{"compound": "Zr2PdSi2", "space_group": "P4/mbm, #127", "method": "PBEsol", "density of states within about 0.2 eV of the Fermi energy [states/eV per atom]": 0.419}
{"compound": "AlB2-type CrB2", "method": "BLYP", "density of states within about 0.2 eV of the Fermi energy [states/eV per atom]": 0.673, "mean magnitude of the group velocity on the Fermi surface [10⁵ m/s]": 3.017, "DOS spin polarization near EF [%]": 49.87, "largest local magnetic moment (spin contribution) [μ_B]": 1.516, "expt.": "ordered moment = 0.5 μB (for Cr, in a cycloidal order, by neutron scattering, on a very thin sample)"}
{"compound": "Ta2Se3", "space_group": "P21/m", "system": "-0.75% biaxial strain in the (100) plane", "method": "r²SCAN+SOC", "density of states within about 0.2 eV of the Fermi energy [states/eV per atom]": 0.366}
{"compound": "VMn3Se6", "space_group": "R-3", "system": "+0.8% biaxial strain in the (0001) plane", "method": "PBEsol", "density of states within about 0.2 eV of the Fermi energy [states/eV per atom]": 0.716, "DOS spin polarization near EF [%]": -3.76, "largest local magnetic moment (spin contribution) [μ_B]": 2.914, "ΔE vs. the undeformed cell [meV/atom]": 0.662, "⟨σ∥⟩ (tension positive) [GPa]": 0.759}
{"compound": "Hf3Te2", "space_group": "I4/mmm, #139", "method": "LAK", "density of states within about 0.2 eV of the Fermi energy [states/eV per atom]": 0.362}
{"compound": "Ca6Cd2N", "space_group": "Fm-3m", "method": "LDA (VWN)", "density of states within about 0.2 eV of the Fermi energy [states/eV per atom]": 0.878}
{"compound": "Ti4FeCu3", "space_group": "P4/mmm, #123", "method": "vdW-DF", "density of states within about 0.2 eV of the Fermi energy [states/eV per atom]": 0.992, "DOS spin polarization near EF [%]": 5.40, "largest local magnetic moment (spin contribution) [μ_B]": 0.720}
{"compound": "Au3In", "space_group": "I4/mmm, #139", "method": "MS2", "density of states within about 0.2 eV of the Fermi energy [states/eV per atom]": 0.311, "mean magnitude of the group velocity on the Fermi surface [10⁵ m/s]": 11.41}